DFT results

According to DFT-PBEsol, nickeline (nickel monoarsenide) has an atomic volume of 13.9 Å3/atom. When NiAs (P63/mmc) is measured, the volume is 14.07 Å³/atom (diffraction).